| Compound | Symmetry | Theory | V/N [Å³ per atom] | experiment |
|---|---|---|---|---|
| Ba3Sr4V2O11 | I4/mmm | r²SCAN+U+rVV10 | 15.6 | - |
| hexagonal LiSc2Al3 | P63/mmc, hexagonal | DFT (PBE) | 18.2 | - |
| monoclinic AgAu2SI | P21, monoclinic | r²SCAN+rVV10 | 25.4 | - |
| EuCrN3 | Pm-3m | DFT (PBE) | 10.9 | - |
| monoclinic CsUO3Br | P21/m, monoclinic | DFT (r2SCAN) | 24.4 | - |
| hexagonal CaCuSb | P63/mmc, hexagonal | hybrid DFT (HSE06) | 23.6 | volume = 23.29 Å³/atom (diffraction) |
| orthorhombic ScHfZr | Pmmn, orthorhombic | DFT (r2SCAN) | 23.3 | - |
| Cs2BaSrF6 | Fm-3m | DFT (PBE) | 24.5 | - |
| CsNa2Bi | Fm-3m | r²SCAN+rVV10 | 33.4 | - |
| monoclinic Na3AgBi2O6 | C2, monoclinic | hybrid DFT (HSE06) | 13.9 | - |
| tetragonal HfCo3B | P4/mbm, tetragonal | DFT (r2SCAN) | 11.2 | - |
| monoclinic RuO(PO4) | C2/c, monoclinic | DFT (PBE) | 12.5 | - |
| orthorhombic Rb2PtTe2 | Immm, orthorhombic | DFT (r2SCAN) | 35.4 | - |
| NbVNi2Sn2 | P63/mmc | DFT (r2SCAN) | 15.7 | - |
| CuNiRh2Te2 | P-4m2 | DFT (r2SCAN) | 16.3 | - |
| rhombohedral TlCoCl3 | R-3c, rhombohedral | r²SCAN+U | 23.5 | - |